Al4As3Sb (No. 25), under 3 GPa pressure by r²SCAN => largest Sb–ligand distance in the first coordination shell 2.607 angstrom, change in cell volume -3.865 %
HgMgTe2 (No. 115), (001) plane strained biaxially by -1% by B3LYP+SOC => theoretical band gap 1.24 eV
Ag7Ir (No. 225), under biaxial strain of +3% in the (001) plane, other dimensions fixed by PBEsol (remark: without LO-TO splitting) => highest optical phonon frequency at Γ 167 cm⁻¹
ZnS (No. 156), (11-20) plane strained biaxially by +1% by HSEsol => theoretical band gap 3.15 eV [lab value: unstrained ZnS (phase not stated): band gap = 3.8 eV (direct)]
gray As, -1% [11-20] uniaxial strain by r2SCAN+D3(BJ) => softest optical mode frequency at q = 0 (negative if unstable) 186.4 cm⁻¹
K2B2ZrO6 (No. 166) by HSE06 => theoretical band gap 5.35 eV
cubic BAs by HSE06 => unit-cell edge length a 4.772 angstrom, ρ_calc 5.242 g/cm³, mean nearest-neighbor separation 2.066 angstrom, shortest As–neighbor distance in the first coordination shell 2.066 angstrom, largest As–ligand distance in the first coordination shell 2.066 angstrom [lab value: a = 4.777 Å (zinc blende, single crystal, 300 K, single-crystal XRD), density = 5.22 g/cm³]
LuSc2S3 (P-3m1) by r²SCAN => V/N 18.2 Å³ per atom
SbNO (No. 24) by HSEsol => V/N 20.0 Å³ per atom
GaInMg2Li2O6 (No. 5) by DD-RSH-CAM => theoretical band gap 6.34 eV
BiCdKCl6 (No. 149) by HSE06 => theoretical direct gap Eg,dir 4.998 eV, Voigt–Reuss–Hill shear modulus 5.82 GPa, E_Hill 15.36 GPa, single-crystal elastic constant C11 30.80 GPa, single-crystal elastic constant C12 16.98 GPa, single-crystal elastic constant C13 9.26 GPa
Zn2HgTe3 (No. 44) by CAM-B3LYP => theoretical band gap 3.61 eV
CuSrSeF (No. 129), +2% [110] uniaxial strain by WC (remark: without LO-TO splitting) => highest optical phonon frequency at Γ 313 cm⁻¹
SnMgSiO5 (No. 9) by r²SCAN => ΔEf -2.56 eV atom⁻¹
Hf2PTe2 (No. 12) by r2SCAN+D3(BJ) => unit-cell edge length a 6.573 angstrom, unit-cell edge length b 3.798 angstrom, c 10.11 angstrom, ρ_calc 8.671 g/cm³, mean nearest-neighbor separation 2.714 angstrom, P–neighbour distance averaged over the 6 closest atoms 2.612 angstrom
ZnBe3SeTe3 (No. 6) by PET-OMAD-S (machine-learned potential) (remark: without LO-TO splitting) => highest optical phonon frequency at Γ 523 cm⁻¹
Ga2Ni2YC (No. 123) by HISS => K0 155 GPa
CuRuHf2 (No. 225) by HSE06 => single-crystal elastic constant C44 74.51 GPa, Poisson's ratio νH in the Hill approximation 0.347, longitudinal wave velocity of the polycrystalline aggregate 4.387 km s⁻¹, shear sound speed (polycrystalline) 2.123 km s⁻¹, θD from elastic constants 276.2 K
BiSbAs2 (R3m), +1% uniaxial strain along [1-100], other dimensions held by HSEsol => density of electronic states g(E) within roughly 0.2 eV on either side of the Fermi level 0.094 states/eV per atom
BiSeCl (No. 160) by r2SCAN+D3(BJ) => softest optical mode frequency at q = 0 (negative if unstable) 96.08 cm⁻¹, direction-averaged lattice contribution to the thermal conductivity at room temperature 2.763 W m-1 K-1, lattice thermal conductivity κ⊥ (normal to c) at room temperature 3.664 W m-1 K-1, c-axis lattice thermal conductivity at room temperature 0.959 W m-1 K-1, direction-averaged lattice contribution to the thermal conductivity at room temperature with every element isotopically pure 2.778 W m-1 K-1
ZnCaSrTeO6 (No. 8) by r²SCAN => average distance from the Zn site to its 6 nearest neighbors 2.089 angstrom
In2Na2OSe3 (No. 5) by r²SCAN => ΔEf -1.16 eV atom⁻¹
TiMgCs2Te4 (No. 121) by PBEsol => Voigt–Reuss–Hill shear modulus 9.56 GPa, E_Hill 24.37 GPa, single-crystal elastic constant C11 31.97 GPa, single-crystal elastic constant C12 9.55 GPa, single-crystal elastic constant C13 8.16 GPa
AuCs2F (No. 166) by WC => electron effective mass 0.42 m_0
ZnSr2O2Cl2 (No. 139) by PBEsol => ΔEf -2.35 eV atom⁻¹
Mo2ZrC2 (No. 71) by PBEsol => λ 0.930, electron MFP at room temperature 3.497 nm
Sc2AgLiTe4 (No. 82) by PET-OMAD-S (machine-learned potential) => K0 34 GPa
wolframite-type NbScO4 by PBEsol (remark: without LO-TO splitting) => highest optical phonon frequency at Γ 807 cm⁻¹
SmNi2P2 (Fmmm), +3% biaxial strain in the (001) plane, other dimensions held by PBEsol+DMFT => largest long-lived d-shell local moment in the paramagnetic state 0.031 μB, largest instantaneous d-shell magnetic moment 0.978 μB, mass enhancement m*/m 1.175
Pt6Si3Ge (No. 12) by HISS => density of electronic states g(E) within roughly 0.4 eV on either side of the Fermi level 0.261 states/eV per atom, E_mix (ref. Pt3Ge2 and Pt3Si2, both Cmcm) -1.962 meV atom⁻¹
stannite SnCdAg2Se4, (110) plane strained biaxially by +1.5% by HSE06 => theoretical direct gap Eg,dir 0.718 eV, E_strained − E_unstrained 2.746 meV atom⁻¹, average in-plane stress (tensile positive) 1.106 GPa
SrC2 (No. 136) by GW (G0W0 from PBE) => theoretical direct gap Eg,dir 4.614 eV